Computed values

trigonal Hg3AuCaCs in #156; PBEsol; volume: 30.4 Å³/atom
calcite-type InBO3 in #167; r²SCAN; volume: 10.5 Å³/atom; vs lab value: volume 10.36 Å³/atom (296 K, diffraction)
tetragonal RuLu2 in #139; PBEsol; volume: 22.1 Å³/atom
cubic GaAuTi in #216; r²SCAN; volume: 18.4 Å³/atom
monoclinic YNa3F6 in #7; r²SCAN; volume: 13.8 Å³/atom
monoclinic SrPO3F in #14; r²SCAN; volume: 13.7 Å³/atom
YPt3Ge in P4mm; r²SCAN; volume: 18.8 Å³/atom
trigonal BiTh2AcSb2 in #164; r²SCAN; volume: 35.0 Å³/atom
rhombohedral La2GeI2 in #166; r2SCAN+D4; volume: 38.1 Å³/atom; vs lab value: volume 37.51 Å³/atom (diffraction)
HBO2 in Pc; r²SCAN; volume: 6.8 Å³/atom; vs lab value: HBO2 (P21/c): volume 8.87 Å³/atom (diffraction)
monoclinic PbO in #14; r2SCAN+rVV10; volume: 19.4 Å³/atom; vs lab value: PbO (P4/nmm): volume 19.83 Å³/atom (295 K, diffraction)
KNa2Li2Bi4 in I4mm; r2SCAN+rVV10; volume: 26.6 Å³/atom